[r2SCANh] PbNbSe2 in P-6m2: formation energy per atom = -0.86 eV atom⁻¹
[r2SCAN+rVV10] BaNiTeO6 in P312: formation energy per atom = -1.69 eV atom⁻¹
[DFT (r2SCAN)] BaTiN2 in P4/nmm: total magnetic moment per atom = 0.00 μ_B/atom
[DFT (r2SCAN)] ZnP2H2 in C2: volumetric mass density = 2.76 g/cm3, E_compound − E_competing phases = 58 meV per atom, energy of cohesion = 2.73 eV atom⁻¹
[r2SCAN+rVV10] LuTcO5 in I-4: mean atomic volume = 15.4 Å³ per atom
[DFT (r2SCAN)] RuGe in Pm-3m: total magnetic moment per atom = 0.00 μ_B/atom
[r2SCAN+rVV10] BaPtGe in P2_13: mean atomic volume = 25.7 Å³ per atom [experiment: volume 25.59 Å³/atom (diffraction)]
[DFT (PBE)] Li2Zn in I4/mmm: formation energy per atom = -0.12 eV atom⁻¹
[DFT (r2SCAN)] Fe3Pd2CuSb3 in Cm: formation energy per atom = 0.03 eV atom⁻¹
[DFT (PBEsol)] Hf3WC4 in Pm-3m: formation energy per atom = -0.71 eV atom⁻¹
[r2SCAN+rVV10] perovskite BaZrS3 in Pnma, (100) surface: surface energy per unit area = 0.73 J/m2
[DFT (r2SCAN)] Si7P6S2 in P2/m: mean atomic volume = 25.5 Å³ per atom
[r2SCAN+rVV10] Ce8B4C5N3 in Cm: E_compound − E_competing phases = 35 meV per atom, DOS(EF) = 0.52 per eV per atom
[r2SCAN+rVV10, against HSE06's band edges] ReTeSe in F-43m, interstitial H: defect donor level below the conduction band edge = 0.52 eV, acceptor level of interstitial hydrogen above the valence-band maximum = 0.11 eV, ionization energy of the deepest defect level, measured from the nearer band edge = 0.11 eV
[PBEsol] Si: the Si(001) surface with 1 P and 1 H added, and 3 Si removed, structure d0af3b: energy change from the start = -0.15 eV
[r2SCAN+rVV10] Li5Pb2Cl13 in P-1: calculated bandgap energy = 1.58 eV
[r2SCAN+rVV10] Ti4Sb2H in I4/mmm: total magnetic moment per atom = 0.00 μ_B/atom
[BEEF-vdW] Tb5Ni2In in I4/mcm: volumetric mass density = 8.47 g/cm3, DOS(EF) = 1.13 per eV per atom
[r2SCAN+rVV10] HgBrCl in Pmmn, (001) surface: E_vac − E_VBM (semilocal DFT) = 7.15 eV, electron affinity at the semilocal level = 5.41 eV
[DFT (r2SCAN)] HfNi2Si2 in I4/mmm, (114) surface, nonmagnetic calculation: surface energy per unit area = 2.11 J/m2
[DFT (r2SCAN)] TlMo6S8 in R-3: formation energy per atom = -0.77 eV atom⁻¹
[DFT (r2SCAN)] SrTbAl4 in R-3m, H in an interstitial position (H_i) (remark: 4f moments left out): binding energy Eb of one inserted H atom = 0.01 eV, volume occupied by a single inserted H atom = 3.3 Å3, net spin moment change of the simulation cell after inserting one hydrogen atom = 0.00 μB
[DFT (r2SCAN)] RbAcMo2O8 in I4/m: formation energy per atom = -2.63 eV atom⁻¹
[r2SCAN+rVV10] thorium silicate (ThSiO4) in I4_1/amd: formation energy per atom = -3.67 eV atom⁻¹ [experiment: formation enthalpy -2144 kJ/mol (powder, 298 K, oxide melt solution calorimetry)]